Benchmark for SnNbS2 (P63/mmc)

Volume
- calculated, r2SCAN+rVV10: 20.82 Å³/atom
- calculated, PBE: 21.42 Å³/atom
- calculated, PBEsol: 20.34 Å³/atom
- calculated, rev-vdW-DF2: 20.98 Å³/atom
- calculated, PET-OMAD-S (machine-learned potential): 20.4 Å³/atom
- calculated, r2SCAN: 21.11 Å³/atom
- calculated, optB86b-vdW: 20.9 Å³/atom
- experiment: 20.78 Å³/atom (diffraction)

Density
- calculated, optB86b-vdW: 5.48 g/cm³
- calculated, r2SCAN: 5.42 g/cm³
- calculated, r2SCAN+rVV10: 5.5 g/cm³
- calculated, PBE: 5.34 g/cm³
- calculated, rev-vdW-DF2: 5.46 g/cm³
- experiment: 5.51 g/cm³ (X-ray density, X-ray powder diffraction)

Lattice constant c
- calculated, PBE: 17.55 Å
- calculated, PBEsol: 17.32 Å
- calculated, r2SCAN: 17.41 Å
- experiment: 17.37 Å (hexagonal, Sn-intercalated NbS2)

Lattice constant a
- calculated, r2SCAN: 3.34 Å
- calculated, PBEsol: 3.297 Å
- calculated, PBE: 3.346 Å
- experiment: 3.324 Å (hexagonal, Sn-intercalated NbS2)